Simulation summary

## Ti-Ni-Pd-Al compound Ti5Ni3Pd3Al (No. 44), 12 GPa
PET-OMat-S (machine-learned potential) results
atomic volume: 13.4 A^3/atom

## Mg3IrO6 (magnesium iridium oxide) (No. 148), under biaxial strain of -2% in the (0001) plane
DFT (r2SCAN) results
length of lattice vector a: 8.406 Å
c-axis length: 10.35 Å
density ρ: 5.681 g/cm^3
mean NN distance: 1.945 Å
minimum first-shell distance around Mg: 1.982 Å
longest center-to-vertex distance in the Mg coordination polyhedron: 2.193 Å

## ordered ScSbSe1.5Te1.5 (No. 6), 1 GPa
rev-vdW-DF2 results
computed minimum direct energy gap: 0.433 eV

## V-Zn compound V3Zn2 (No. 139)
PET-MAD-S 1.6 (machine-learned potential) results
c11: 261.1 GPa
c12: 77.13 GPa
c13: 119.5 GPa
c33: 275.1 GPa
c44: 66.72 GPa

## Hf2PtSi2 (hafnium platinum silicide) (No. 71)
PET-OMat-S (machine-learned potential) results
atomic volume: 16.7 A^3/atom

## Tl2SnF6 (thallium tin fluoride) (No. 225)
hybrid DFT (HSE06) results
computed band-gap energy: 5.65 eV

## Nd-Fe-Sn compound Nd3FeSn (No. 221), cell parameters taken from Sc3FeSn
PBEsol+DMFT results
largest long-lived d-shell local moment in the paramagnetic state: 0.111 Bohr magnetons
maximum instantaneous local moment of a d shell: 1.579 Bohr magnetons
quasiparticle mass renormalisation: 1.067

## TiAg5 (P4/mmm)
PBEsol+DMFT results
largest long-lived d-shell local moment in the paramagnetic state: 0.642 Bohr magnetons
maximum instantaneous local moment of a d shell: 1.788 Bohr magnetons
quasiparticle mass renormalisation: 1.401

## ramsdellite TiO2, under biaxial strain of +1% in the (100) plane
DFT (PBEsol) results
strain energy: 1.538 meV/atom
⟨σ∥⟩ (tension positive): 2.249 GPa

## PdCuIn (P-6m2)
DFT (r2SCAN) results
density ρ: 9.906 g/cm^3
mean NN distance: 2.605 Å
length of lattice vector a: 4.485 Å
c-axis length: 10.96 Å
average distance from the Pd site to the atoms in its nearest-neighbour shell: 2.873 Å

## Mn-Fe-Co-Ni compound MnFe2CoNi (No. 42)
vdW-DF2 results
remark: doubtful: it includes the strain energy of another functional's geometry
E_form: 0.14 eV atom⁻¹

## Cu1 Ir1 Mo4 Ta1 W1 (No. 25), (010)-plane biaxial strain: +3%, cell clamped out of plane
DFT (r2SCAN) results
remark: doubtful: the average over energy may be far from the value at the Fermi level itself, and can even change the other way
DOS within ~0.2 eV of EF: 1.103 states/eV per atom

## Mn2MoN (manganese molybdenum nitride) (No. 187)
DFT (PBEsol) results
E_form: -0.24 eV atom⁻¹

## Zr3S5Te (P3m1)
rev-vdW-DF2 results
DOS within ~0.2 eV of EF: 0.219 states/eV per atom

## Mo2 S5 Sn1 Te1 (No. 156)
r2SCAN+D3(BJ) results
length of lattice vector a: 3.371 Å
c-axis length: 18.72 Å
density ρ: 5.396 g/cm^3
mean NN distance: 2.503 Å

## Li-Ag compound LiAg2 (No. 227)
SevenNet-0 (machine-learned potential) results
polycrystalline longitudinal sound velocity: 3.688 km/s
transverse elastic wave velocity in the polycrystal: 1.719 km/s
elastic-constant Debye temperature TD: 211.2 K

## As1 Si1 (No. 58), 8 GPa
DFT (LDA) results
atomic volume: 17.7 A^3/atom

## Li2MgNi3H9 (lithium magnesium nickel hydride) (No. 164), under biaxial strain of +3% in the (0001) plane
DFT (PBEsol) results
atomic volume: 7.1 A^3/atom

## Ge4Si3C (R3m)
DFT (PBEsol) results
DOS within ~0.2 eV of EF: 0.060 states/eV per atom

## CrN (chromium nitride) (No. 139)
DFT (PBEsol) results
DOS within ~0.4 eV of EF: 0.797 states/eV per atom
modulus of rigidity (Hill average): 143.2 GPa
Hill-averaged Young's modulus: 365.3 GPa
largest on-site spin moment: 2.132 Bohr magnetons
Poisson's ratio from the Hill-averaged bulk and shear moduli: 0.276
polycrystalline longitudinal sound velocity: 8.439 km/s
experiment: CrN (Fm-3m): Young's modulus = 400 GPa (298 K), Poisson's ratio = 0.22 (film); CrN (orthorhombic antiferromagnetic, Pnma): ordered moment = 2.36 μB (for Cr, neutron diffraction)

## ordered In0.6Al0.2Ga0.2P0.4As0.6 (No. 6), uniaxial [001] strain of -1.6%
DFT (r2SCAN) results
reciprocal of the direction-averaged inverse hole effective mass: 0.172 mₑ
strain energy: 2.289 meV/atom
uniaxial stress (tension positive): -1.841 GPa

## NiCo3Ge3Si (R3), -2.4% biaxial strain in the (10-10) plane
PET-MAD-S 1.6 (machine-learned potential) results
strain energy: 12.46 meV/atom
⟨σ∥⟩ (tension positive): -7.515 GPa

## Hf-Sn compound Hf3Sn (No. 221)
DFT (LDA) results
atomic volume: 20.3 A^3/atom

## Ca2RuO4 (Cmce)
DFT (r2SCAN) results
atomic volume: 12.5 A^3/atom
experiment: Ca2RuO4 (Pbca): volume = 12.69 Å³/atom (diffraction)

## Y2BiO2 (yttrium bismuth oxide) (No. 139)
DFT (LDA) results
DOS within ~0.2 eV of EF: 0.118 states/eV per atom

## ordered Mg0.25Cd0.5Zn0.25Te (No. 111)
AM05 results
modulus of rigidity (Hill average): 14.79 GPa
Hill-averaged Young's modulus: 39.90 GPa
c11: 57.19 GPa
c12: 36.74 GPa
c13: 37.69 GPa

## In3GaSb4 (R-3m)
DFT (r2SCAN) results
atomic volume: 27.1 A^3/atom

## Mn-Fe-Co-Pd compound MnFe4Co2Pd (No. 131)
PBEsol+DMFT results
largest long-lived d-shell local moment in the paramagnetic state: 3.310 Bohr magnetons
maximum instantaneous local moment of a d shell: 3.538 Bohr magnetons

## cubic perovskite BaMoO3 (Pm-3m)
hybrid DFT (HSE06) results
DOS within ~0.4 eV of EF: 0.286 states/eV per atom

## ordered Sb2Se0.5S0.5 (No. 164)
hybrid DFT (HSE06) results
DOS within ~0.4 eV of EF: 0.421 states/eV per atom

## Sc-Ru-Cu compound Sc2RuCu (No. 225)
hybrid DFT (HSE06) results
c44: 55.26 GPa
Poisson's ratio from the Hill-averaged bulk and shear moduli: 0.319
polycrystalline longitudinal sound velocity: 5.464 km/s
transverse elastic wave velocity in the polycrystal: 2.816 km/s
elastic-constant Debye temperature TD: 367.8 K

## In3Cu2Co2Sb3 (indium copper cobalt antimonide) (No. 156)
hybrid DFT (HSE06) results
E_form: 0.08 eV atom⁻¹